Calculated properties

PdAgB2F8 (space group P-3m1) by SevenNet-l3i5 (machine-learned potential) → cell volume per atom 15.0 Å³/atom
HfTaSe₃Te (space group No. 156) by vdW-DF → cell volume per atom 27.4 Å³/atom
PuIn₃ (space group No. 221) by DFT (PBEsol) → cell volume per atom 23.8 Å³/atom
RhNi₂Cu₂Al₅ (space group No. 99), +1% (001) biaxial strain by DFT (PBEsol) → cell volume per atom 12.6 Å³/atom
Mn₂Au₃ (space group No. 139), +1% (001) biaxial strain by DFT (PBEsol) → cell volume per atom 16.0 Å³/atom
rhombohedral elemental phosphorus, -1% (0001) biaxial strain by r2SCAN+D3(BJ) → cell volume per atom 15.2 Å³/atom; vs observed: unstrained P (Cmce): volume = 19.03 Å³/atom (293 K, diffraction)
Ta₂Se₃ (space group No. 11), +1.5% (100) biaxial strain by DFT (PBEsol) → cell volume per atom 19.7 Å³/atom
Co₈Fe₄AlSi₃ (space group No. 221), +3% (001) biaxial strain by PET-OMat-S (machine-learned potential) → cell volume per atom 11.5 Å³/atom
PbIrF6 (space group R-3) by DFT (PBEsol) → cell volume per atom 15.9 Å³/atom
C₄H₂₀B₄Cl₂N₂O₆ (space group No. 2), at p = 3 GPa by r2SCAN+rVV10 → cell volume per atom 7.9 Å³/atom
C₃H₆WN₂O₆ (space group No. 11) by r2SCAN+rVV10 → cell volume per atom 10.3 Å³/atom
Sn₃HfS₃Se₅ (space group No. 156) by r2SCAN+rVV10 → cell volume per atom 24.9 Å³/atom